Calculated properties

Task: estimate the r2SCAN+rVV10 result for tetragonal Nb2SbN2 (I4/mmm).
Answer: net spin moment 0.0 μ_B/atom

Task: estimate the r²SCAN result for tetragonal Fe4NiP (P4/mcc).
Answer: calculated density 7.41 g/cm3, signed distance to the hull of all other phases (positive above) 210 meV atom⁻¹, E_coh per atom 4.46 eV per atom and total density of states (TDOS) at EF 0.83 per eV per atom

Task: estimate the r²SCAN result for tetragonal ordered CsRb0.5K1.5Sb (P-4m2).
Answer: calculated density 3.58 g/cm3, signed distance to the hull of all other phases (positive above) 1 meV atom⁻¹ and E_coh per atom 1.78 eV per atom

Task: estimate the r2SCAN+rVV10 result for monoclinic La4C2I5 (C2/m).
Answer: calculated density 5.64 g/cm3, E_coh per atom 4.99 eV per atom and total density of states (TDOS) at EF 0.17 per eV per atom

Task: estimate the r²SCAN result for hexagonal W2InC (P6_3/mmc).
Answer: E_form 0.3 eV per atom

Task: estimate the r²SCAN result for tetragonal GdSb2O4I (P4/mmm).
Answer: largest site-resolved magnetic moment 6.88 Bohr magnetons, magnetisation μ0M 0.00 T and E(lowest non-FM order) − E(FM) -1 meV per magnetic atom

Q: What does r²SCAN give for orthorhombic CdV2O4 (Fddd)?
A: The largest site-resolved magnetic moment is 1.51 Bohr magnetons.
Experiment gives CdV2O4 (I41/amd) an ordered moment of 1.19 μB (powder, for V).

Q: What does r2SCAN+U+rVV10 give for hexagonal CsVBr3 (P6_3/mmc)?
A: The calculated density is 4.54 g/cm3 and the signed distance to the hull of all other phases (positive above) is -68 meV atom⁻¹.

Task: estimate the GGA-PBE result for rhombohedral ordered Bi2Te1.25S1.75 (R3m).
Answer: calculated density 6.61 g/cm3, signed distance to the hull of all other phases (positive above) 9 meV atom⁻¹ and E_coh per atom 3.00 eV per atom

Q: What does GGA-PBE give for monoclinic NdCuSe2 (P2_1/c)?
A: The E_form is -1.2 eV per atom.

Task: estimate the r²SCAN result for tetragonal Cu2AlBSe4 (I-4).
Answer: calculated density 5.20 g/cm3, signed distance to the hull of all other phases (positive above) 35 meV atom⁻¹ and E_coh per atom 3.92 eV per atom

Task: estimate the GGA-PBE result for tetragonal PrPtSi (I4_1md).
Answer: V/N 22 Å³/atom

Task: estimate the r2SCAN+U result for orthorhombic Cs7Mn2F11 (Cmmm).
Answer: V/N 23 Å³/atom

Task: estimate the GGA-PBE result for cubic MoMn (Pm-3m).
Answer: E_form 0.2 eV per atom

Q: What does GGA-PBE give for orthorhombic KAu (potassium auride) (Pnma)?
A: The calculated minimum direct band gap is 0.76 eV.

Task: estimate the r²SCAN result for Ca7La2Os (P-3m1).
Answer: V/N 42 Å³/atom

Q: What does PBEsol+DMFT at 600 K give for monoclinic MgCd2Fe3O8 (C2/m) (double counting: following, kelvin: 600)?
A: The share of the density of states projected onto magnetic ions at the poorer edge of that gap is 8 %.

Task: estimate the GGA-PBE result for orthorhombic RaCaSn (Pnma).
Answer: net spin moment 0.0 μ_B/atom

Task: estimate the r²SCAN result for Na2WTcO6 (R3).
Answer: largest site-resolved magnetic moment 1.67 Bohr magnetons, magnetisation μ0M 0.00 T and E(lowest non-FM order) − E(FM) -4 meV per magnetic atom

Q: What does GGA-PBE give for NiBe (Pm-3m)?
A: The calculated density is 6.32 g/cm3, the signed distance to the hull of all other phases (positive above) is -148 meV atom⁻¹, the E_coh per atom is 4.71 eV per atom and the total density of states (TDOS) at EF is 0.60 per eV per atom.
As measured, it has a density of 6.252 g/cm³ (X-ray density).

Q: What does r²SCAN give for tetragonal ScNi4P2 (P4_2/mnm)?
A: The calculated density is 6.74 g/cm3, the signed distance to the hull of all other phases (positive above) is -53 meV atom⁻¹, the E_coh per atom is 5.06 eV per atom and the total density of states (TDOS) at EF is 0.68 per eV per atom.

Task: estimate the GGA-PBEsol result for Na5Mg3Ti2S10 (C2/m).
Answer: E_form -1.3 eV per atom

Task: estimate the rev-vdW-DF2 result for rhombohedral LiZrNF2 (R3m).
Answer: net spin moment 0.0 μ_B/atom

Q: What does r²SCAN give for tetragonal Li4Ir3Au9 (I4/mmm)?
A: The V/N is 16 Å³/atom.